Formula; Symmetry; Case; observed; Method; Remark; Result
cubic Co7Al; Im-3m; compare: mixture; -; RPBE; -; "RPBE equilibrium volume 11.60 A^3/atom; RPBE formation energy -0.061 eV atom⁻¹; RPBE max. site moment 1.86 μB"
monoclinic NiFeHTeO6; Pc; -; -; r2SCAN+U; -; "G-modulus 89 GPa; elastic modulus (E) 222 GPa"
cubic Mn3RhSi; P2_13; element: N; -; r²SCAN; -; "average binding energy of interstitial N 1.26 eV; relative volume change on filling with nitrogen 3.1 %; nitrogen uptake in atoms per formula unit 1; decomposition energy after filling with nitrogen (negative if stable) 58 meV/atom; unsigned volume change on nitrogen uptake, per atom taken up 2.1 Å3"
tetragonal Ti2MnC2H; P4/nmm; -; -; r²SCAN; -; "largest atomic magnetic moment 3.03 μB; magnetic polarization J 0.72 T; modulus of the electron spin polarization P(E_F) 30 %; energetic preference for ferromagnetism over the lowest-lying alternative ordering 25 meV per magnetic atom"
orthorhombic CsNiO2; Cmce; -; -; r²SCAN; -; net magnetization 0.00 μB per atom
Ti4Cr2InGe; P-4m2; (113) surface; -; r²SCAN; -; E_vac − E_F 3.97 eV
rhombohedral TiTa3O6; R-3; -; -; r2SCAN+U; -; atomic volume 13.0 A^3/atom
trigonal BaSnGe; P-3m1; -; -; r²SCAN; -; atomic volume 31.9 A^3/atom
rhombohedral NiTiO3; R3c; (10-14) surface plane; -; r2SCAN+U; may be polar; surface energy γ 2.14 J m⁻²
Ti4Fe3Zn5; P-6m2; -; -; r²SCAN; -; "G-modulus 71 GPa; elastic modulus (E) 179 GPa"
PdCu2Sb2; P21/c; -; -; r2SCAN+rVV10; -; formation enthalpy -0.09 eV atom⁻¹
orthorhombic NiGaF5; C222_1; -; -; r2SCAN+U; -; formation enthalpy -2.64 eV atom⁻¹
hexagonal TiNiSi; P-62m; -; -; r²SCAN; -; incompressibility 186 GPa
monoclinic NiSiO4; Cm; -; -; r2SCAN+U; -; formation enthalpy -1.96 eV atom⁻¹
KGd4H3Br8; P-6m2; -; -; r²SCAN; the magnetic order is undecided; "largest atomic magnetic moment 6.92 μB; magnetic polarization J 0.00 T; energetic preference for ferromagnetism over the lowest-lying alternative ordering -20 meV per magnetic atom"
perovskite BaZrS3; -; -; band gap = 1.73 eV (perovskite, direct, UV-Vis and photoluminescence); G0W0 with spin-orbit coupling; -; calculated energy gap 2.02 eV
trigonal MnInGaAlO6; P31m; transition: Curie; -; r2SCAN disordered spins; -; MFA Curie temperature from disordered spin configurations 532 K
Sr2Lu2O5; Cmcm; -; -; r²SCAN; -; "crystal density 7.52 g/cc; signed distance to the hull of all other phases (positive above) 53 meV/atom; cohesion energy 6.37 eV atom⁻¹"
rhombohedral MoCuAsS; R3m; -; -; r2SCAN+rVV10; -; "crystal density 6.80 g/cc; cohesion energy 4.41 eV atom⁻¹"
monoclinic Mg4(BN2)(CN2)2F; P2_1/m; -; -; r2SCAN+rVV10; -; net magnetization 0.00 μB per atom
calcite-type CrBO3; -; -; -; r2SCAN+U; the magnetic order is undecided; "largest atomic magnetic moment 2.49 μB; magnetic polarization J 0.81 T; energetic preference for ferromagnetism over the lowest-lying alternative ordering 0.0 meV per magnetic atom"
MgSc2S4 thiospinel; -; -; volume = 21.43 Å³/atom (diffraction); r²SCAN; -; atomic volume 21.6 A^3/atom
orthorhombic VO2; Pbcn; -; -; constrained RPA (on r2SCAN's bands without spin); -; "constrained-RPA Hund's rule coupling in the frontier d manifold 0.41 eV; ion-to-ion electron-transfer cost over the orbitals' spread due to hopping 1.04; U/W (cRPA, frontier d bands) 1.37; Hubbard parameter U of the frontier d bands in the constrained random-phase approximation 3.1 eV"
orthorhombic Cr2MnC; Pnma; -; -; r²SCAN; -; incompressibility 200 GPa